First-principles data

Calculations on ordered W0.5Mo0.5SSe (P-6m2) with LDA (VWN) yield an electron effective mass m* of 0.62 mₑ.
With GFN1-xTB (tight binding), we obtain for MoS4Ti (P-6m2) (-1.5% uniaxial strain along [1-100]) (remark: doubtful: it relaxed to a cell whose proportions differ from the given one's by over 8%) an atomic volume of 17.5 Å^3/atom.
With PET-OMat-S (machine-learned potential), we obtain for NiV2 (Fm-3m) (at 12 GPa) a lowest zone-center optical phonon frequency (negative if imaginary) of 252.2 1/cm.
Calculations on ordered In0.25Ga0.75Se (P3m1) with GW (G₀W₀@PBE) yield a calculated minimum direct energy gap of 1.472 eV.
With LAK, we obtain for Co7Ge3Si3Ti4 (R3m) (at 8 GPa) an electronic DOS in a window of about ±0.4 eV centered on the Fermi energy of 0.723 states/eV per atom.
Experiment gives unstrained GaP (F-43m) a hole mass of 0.5 m_e (mean value). Calculations on zinc blende gallium phosphide (-2% uniaxial strain along [110]) with PBE+D3 yield a hole effective mass (harmonic mean over directions) of 0.221 mₑ, an E_strain of 3.640 meV per atom and an applied uniaxial stress (σ > 0 for tension) of -2.791 GPa.
With rVV10, we obtain for Ge2Au2Te5 (P-3m1) (P-3m1 order with 14% unlike pairs) an atomic volume of 28.0 Å^3/atom.
Measurements on LaGaO3 (Pnma) find a band gap of 4.4 eV. Calculations on cubic perovskite lanthanum gallate with PBE0 yield a calculated minimum direct energy gap of 5.674 eV.